DFT results

Task: estimate the DFT-LDA result for ottemannite tin sesquisulfide in Pnma (shear strain of +2.25% between the [010] and [001] directions).
Answer: hole mass (harmonic mean over directions) 0.703 m_e

Task: estimate the r2SCAN meta-GGA result for TiPbO2Te in I4mm (at 10 GPa).
Answer: volume 16.1 Å³ per atom

Task: estimate the GGA-PBE result for ordered WReS2Te0.5Se1.5 in Pm (at 0.5 GPa).
Answer: theoretical band gap 0.00 eV

Task: estimate the DFT-LDA result for δ-gallium(II) selenide (uniaxial strain ε = -0.5% along [11-20]).
Answer: theoretical smallest direct gap 0.774 eV
In experiments on GaSe (P63mc), the band gap is 3.5 eV (film, 1 layer, 77 K, scanning tunnelling spectroscopy).

Task: estimate the PET-MAD-S 1.6 (machine-learned potential) result for ordered Sn0.125Ge0.875 in P3m1.
Answer: bulk modulus 56 GPa

Task: estimate the GGA-PBE result for GeSi7 in R3.
Answer: density of states within about 0.2 eV of the Fermi level 0.100 states/eV per atom

Task: estimate the r2SCAN meta-GGA result for CoVGe in P6_3/mmc (remark: doubtful: it includes the strain energy of another functional's geometry).
Answer: energy of formation -0.23 eV per atom

Q: What does WC give for GaLuO3 in C2/m?
A: The volume is 12.1 Å³ per atom.

Task: estimate the GGA-PBEsol result for CdSnSe2 in P4/mmm (+2.4% [001] uniaxial strain, lateral dimensions fixed) (remark: doubtful).
Answer: mean Fermi velocity 6.596 10⁵ m/s

Q: What does Stillinger-Weber (force field) give for CdHgSTe in R3m (+1.5% biaxial strain in the (0001) plane)?
A: The lowest optical phonon at the zone centre (negative if imaginary) is 55.45 cm⁻¹.

Task: estimate the GGA-PBEsol result for ordered RbCaCl2.5Br0.5 in Cmmm.
Answer: mean electron mass 0.41 electron masses

Task: estimate the GGA-PBE result for NbVS4 in Pmma.
Answer: bulk modulus 32 GPa